Computed values

Calculations on Mn3PtC (P-4m2) with rev-vdW-DF2 yield a theoretical band gap of 0.00 eV.
With PBEsol, we obtain for Mg₄TiSiO₈ (#216) a static permittivity of 8.9.
With r2SCAN+rVV10, we obtain for Ge₄SeS₃ (#6) a density of 4.448 g/cm³, a mean distance to the nearest neighbour of 2.443 Å, a lattice constant a of 4.460 Å, a lattice constant b of 3.658 Å, a lattice constant c of 10.66 Å and a β of the conventional cell of 90.17 °.
With LC-ωPBE+SOC, we obtain for Sn₄SSe₃ (#166) (-2.4% [11̄00] uniaxial strain) (remark: doubtful: the cells may be in different spin or electronic states, so their differences needn't come from the stated change) a theoretical band gap of 0.29 eV. Experiment gives unstrained Sn4SSe3 (alloy, Pnma) a band gap of 0.94 eV (300 K).
With r2SCAN-L, we obtain for MnZnGe (#129) (remark: not the ground state) a density of states within about 0.2 eV of the Fermi level of 0.623 states/eV per atom, a spin polarisation near the Fermi level of -26.86 % and a largest spin moment on one atom of 2.631 μB.
With LDA, we obtain for AlB2-type calcium disilicide (external pressure of 2.5 GPa) a density of states within about 0.2 eV of the Fermi level of 0.479 states/eV per atom and a mean Fermi velocity of 6.423 10⁵ m/s.
With HSE06, we obtain for CaNi₂As₂ (#139) (keeping the CaRu₂As₂ lattice) a density of states within about 0.2 eV of the Fermi level of 0.372 states/eV per atom.
With r2SCAN, we obtain for CuPdIn (C2/m) a density of 10.03 g/cm³, a mean distance to the nearest neighbour of 2.723 Å, a lattice constant a of 8.694 Å, a lattice constant b of 4.039 Å, a lattice constant c of 5.550 Å and a β of the conventional cell of 104.6 °.
With HSE06, we obtain for CaLiSb (#139) an energy of formation of -0.89 eV/atom.
With r2SCAN, we obtain for CrTiSi₃C₅ (#156) (biaxially strained by +0.5% in the (0001) plane) a largest spin moment on one atom of 1.944 μB, an energy relative to the unstrained cell of 0.786 meV/atom and a mean in-plane stress, positive in tension of 2.262 GPa.
With HSE06, we obtain for Ag4NiZn3 (P4/mmm) (remark: doubtful: it includes the strain energy of another functional's geometry) an energy of formation of 0.05 eV/atom.
Calculations on Ta2Nb2W4BC3 (Cm) with PET-OMat-S (machine-learned potential) yield a shear modulus (Hill average) of 116.7 GPa, a Young's modulus (Hill average) of 303.6 GPa, a highest zone-centre vibration of the computed cell of 731.3 cm⁻¹, an energy of mixing from TaNbW2C2 and TaNbW2B2 in the Pm structure of -21.70 meV/atom, a Poisson's ratio (Hill average) of 0.301 and a longitudinal speed of sound in a polycrystal of 5.472 km/s.
Calculations on Rb₂CuBr₃Cl (#38) with HSE06 (remark: not the ground state) yield a theoretical band gap of 1.98 eV.
With PET-OMAD-S (machine-learned potential), we obtain for MgSO4 (Cmcm) an elastic Debye temperature of 613.1 K.
With r2SCAN, we obtain for FrAgCu₂TeSe (#12) (superlattice, 2/2 stacking) a mean electronic relative permittivity of 4.995 and a long-wavelength refractive index (mean over directions) of 2.235.
Calculations on Sn2F3I (Cmcm) with r2SCAN yield a lattice constant a of 4.311 Å, a lattice constant b of 14.18 Å, a lattice constant c of 9.051 Å, a density of 5.058 g/cm³ and a mean distance to the nearest neighbour of 2.395 Å. As measured, it has a = 4.371, b = 13.502, c = 9.34 Å (diffraction, on the paper's own axes).